DFT results

[HISS] Mg2Zn2Al, film with its surfaces parallel to the (100) planes, around 13 Å in thickness, indices relative to the ordered structure's axes: calculated band gap = 0.00 eV
[HSE06 hybrid DFT] NiVO4 (110) surface (space group C2/c), film 13.6 angstroms in thickness (remark: doubtful: the run may have ended in a false, metastable or unconverged electronic or spin state): calculated band gap = 0.00 eV
[DFT (PBEsol)] Sr3Al2SnGe (100) surface (space group Imm2), film 8.7 angstroms in thickness: calculated band gap = 0.00 eV
[HSE06 hybrid DFT] LaVO4 (lanthanum vanadate) (space group I4_1/a), (001) surface plane, film 8.9 angstroms in thickness: calculated band gap = 4.57 eV; vs lab value: bulk LaVO4 (monoclinic monazite, P21/c): band gap 3.5 eV (powder)
[PBEsol+DMFT] MnCr2TaO8 (100) surface (space group Cmmm), film 9.5 angstroms in thickness (remark: not the ground state): calculated band gap = 0.00 eV
[HISS] Mg4PtSi2 (11-20) surface (space group R-3m), film 11.0 angstroms in thickness: calculated band gap = 0.00 eV
[r2SCAN meta-GGA] Sr2Bi2O2Se3 (space group C2/m): calculated band gap = 1.48 eV
[HSE06+D3] Sb6Se4S2Te3 (space group P-1): calculated band gap = 1.17 eV
[HSEsol+SOC] LaYAu4, film with its surfaces parallel to the (101) planes, ≈10-Å-thick layer: calculated band gap = 0.00 eV
[HSE12s+SOC] SrCa2Te3 (10-10) surface (space group P-3m1), film 11.8 angstroms in thickness: calculated band gap = 1.07 eV
[HSE06 hybrid DFT] YSc4Hf (010) surface (space group Amm2), film 9.8 angstroms in thickness: calculated band gap = 0.00 eV
[HLE16] BaSr3Cu4O6 (space group P1): calculated band gap = 2.79 eV
[r2SCAN-L] MgZnSi2O6 (110) surface (space group C2/c), film 12.9 angstroms in thickness: calculated band gap = 3.53 eV
[r2SCAN meta-GGA] Mg2CdAg3Cu2 (space group C222): calculated band gap = 0.00 eV
[HISS] Rb2LiCrI6 (10-10) surface (space group P-3m1), film 13.6 angstroms in thickness: calculated band gap = 2.36 eV
[r2SCAN meta-GGA] FeCo5Zn2 (100) surface (space group I4/mmm), film 7.9 angstroms in thickness: calculated band gap = 0.00 eV